Computed values

With GGA-PBEsol, we obtain for Sc2Mg (I4/mmm) a computed band gap of 0.00 eV.
Calculations on K₃Ag₃As₂ (R-3m, #166) with r2SCAN meta-GGA yield a total magnetic moment per atom of 0.00 Bohr magnetons per atom.
Calculations on LiPt₂ (Fd-3m, #227) (wavelength: 633, thickness: 10) with GGA-PBEsol yield a color coordinate b* of 3, a C* value in CIELAB colour space of 5, an α_sol (flat surface) of 29 %, a T_vis (daylight, 10 nm thick film) of 21 %, a bandwidth of hyperbolic dispersion of 0.00 eV and a polarization contrast in reflectance at 633 nm of 0 points.
Calculations on MgTiNi₂Bi₂ (I-42d, #122) with r2SCAN+rVV10 yield a conduction-band density of states effective mass of 3.07 m_e, a lightest principal electron mass of 0.81 m_e, an electron effective mass in the heaviest direction of 4.26 m_e, a splitting between the lowest and next conduction bands at the conduction band minimum of 0.08 eV, a density of states effective mass of holes m_dh of 0.83 m_e and a lowest hole effective mass in any crystal direction of 0.67 m_e.
Calculations on ZrNiGe half-Heusler with r2SCAN meta-GGA yield a formation enthalpy of -0.85 eV atom⁻¹.
Calculations on Ta₂CS₂ (R3m, #160) with GGA-PBE yield a D_calc of 7.93 g/cc, an energy relative to the most stable decomposition products of 257 meV/atom, a cohesive energy of the solid of 6.74 eV atom⁻¹ and a N(E_F) of 0.47 per eV per atom.
Calculations on ScPdSn (P-62c, #190) with a learned potential, at 300 K with vibrations, on a structure that the potential relaxed and DFT didn't yield a volume at 300 K from a machine-learned potential including vibrational effects of 19.18 A^3/atom.
Calculations on TiPd8 (I4/mmm) with r2SCAN meta-GGA yield an atomic volume of 14.8 A^3/atom.
Calculations on NaAgAu₂ (P4/mmm, #123) with r2SCAN meta-GGA yield a formation enthalpy of -0.18 eV atom⁻¹.
Calculations on TiFeOsSi (P4/nmm, #129) (temperature: 300) with PET-OMat yield a largest principal value of the lattice thermal conductivity tensor at 300 K (machine learning interatomic potential, phonon BTE) of 18.98 W/m-K, a lowest directional lattice thermal conductivity at 300 K from the Boltzmann transport equation with a machine-learning interatomic potential of 14.21 W/m-K, an anisotropy factor κ_lat(max)/κ_lat(min) at T = 300 K from the BTE with MLIP force constants of 1.34, a MLIP-BTE average κ_lat at 300 K with no isotope scattering of 18.09 W/m-K, a mode-averaged relative phonon linewidth ⟨Γ/ω⟩ (MLFF + BTE, 300 K) of 0.5 % and a thermal-conductivity-weighted median phonon mean free path at 300 K from the BTE with a machine-learning interatomic potential of 24.1 nm.
Calculations on RaBeCl₄ (I4₁/a, #88) with GGA-PBEsol yield a D_calc of 4.01 g/cc.
With r2SCAN+rVV10, averaged at 300 K, we obtain for RaCd₂As₂ (P-3m1, #164) an average effective mass of holes of 0.25 m_e.
Calculations on Ti₂Ge₂SbSe (P4mm, #99) with a learned potential, which relaxed it where DFT didn't yield a MLIP-optimized volume of 17.79 A^3/atom, a formation energy E_f from a purely MLIP-based relaxation of -0.599 eV atom⁻¹ and an energy above hull after MLIP-only relaxation of 66 meV/atom.
With r2SCAN meta-GGA, we obtain for ErCo₃Si₂ (Imma, #74) a compression modulus of 188 GPa.
Calculations on delafossite CuAlO₂ (R-3m, #166) with r2SCAN meta-GGA yield a computed Kane parameter E_p for the transition across the lowest direct bandgap of 3.05 eV.
Calculations on Li₂AlBS₄ (I-4, #82) with r2SCAN meta-GGA yield a D_calc of 2.15 g/cc, an energy relative to the most stable decomposition products of 28 meV/atom and a cohesive energy of the solid of 4.26 eV atom⁻¹.
Calculations on MgBe₂Cl₆ (C2, #5) (gap: HSE06, wavelength: 589, thickness: 500) with r2SCAN+rVV10 with independent particles and HSE06's gap, at 589 nm yield an index of refraction at λ = 589 nm (if hν is below the direct bandgap) of 1.70 and a double refraction at 589 nm (if that is longer than the direct-gap wavelength) of 0.008.
Calculations on Li₄AlH₃O₂ (R-3m, #166) with r2SCAN+D4 yield a D_calc of 1.86 g/cc and an energy relative to the most stable decomposition products of 27 meV/atom.
With r2SCAN meta-GGA, we obtain for BaAl2Ge2O8 (P-31c) a total magnetic moment per atom of 0.00 Bohr magnetons per atom.
With r2SCAN meta-GGA, we obtain for PbB2O2F4 (P1) a D_calc of 5.08 g/cc, an energy relative to the most stable decomposition products of 45 meV/atom and a cohesive energy of the solid of 5.42 eV atom⁻¹.
Calculations on ThRhP (P6₃/mmc, #194) with GGA-PBEsol yield a D_calc of 10.59 g/cc and a N(E_F) of 0.48 per eV per atom.
Calculations on K2Zn3SiAs4 (C222) with r2SCAN meta-GGA yield a formation enthalpy of -0.45 eV atom⁻¹.
Calculations on V2O5 (P1) (no spin) with r2SCAN meta-GGA yield an atomic volume of 11.8 A^3/atom. Measurements on V2O5 (Pmmn) find a volume of 12.91 Å³/atom (diffraction).
Calculations on ErTaO4 (P2/c) with r2SCAN meta-GGA yield an atomic volume of 12.0 A^3/atom. When ErTaO4 (P2/c) is measured, the volume is 12.17 Å³/atom (diffraction).